Computed values

[LAK] La2CuZnAl6 (space group P4mm): volume = 20.4 Å³/atom
[HSE06] ZrPdSi2 (space group R-3m): volume = 16.1 Å³/atom
[OFR2] K2AgRhF6 (space group Fm-3m): volume = 15.5 Å³/atom
[SevenNet-0 (machine-learned potential)] Cd4Mg2Se5Te (space group P3m1), at 0.5 gigapascals: volume = 29.6 Å³/atom
[PBEsol] ScGaAl2O6 (space group R3m): volume = 10.1 Å³/atom
[LDA] Ta2NbRu (space group P4/mmm), biaxial ε_∥ = -2.25%, (100) plane: volume = 15.7 Å³/atom
[PET-MAD-S 1.6 (machine-learned potential)] Al4N3P (space group P-43m), +2.25% biaxial strain in the (001) plane: volume = 12.9 Å³/atom
[rev-vdW-DF2] MgZnSn2As4 (space group I-4): volume = 27.0 Å³/atom
[PBEsol] La2Pd2SiAs (space group P-6m2): volume = 21.8 Å³/atom
[PBEsol] AlB5N6 (space group P3m1), at 2.5 GPa: volume = 6.6 Å³/atom
[LDA] InAl2As3 (space group Imm2): volume = 23.9 Å³/atom
[PBEsol] Sc2O3 (scandium sesquioxide) (space group C2/m): volume = 11.9 Å³/atom [measured: Sc2O3 (Ia-3): volume 11.89 Å³/atom (296 K, diffraction)]